Calculated properties

GGA-PBEsol run on rhombohedral LaFeO3 in R-3c, at 6 GPa finished: volume = 11.4 Å³/atom; vs lab value: LaFeO3 (Pnma) at ambient pressure: volume = 12.11 Å³/atom (diffraction)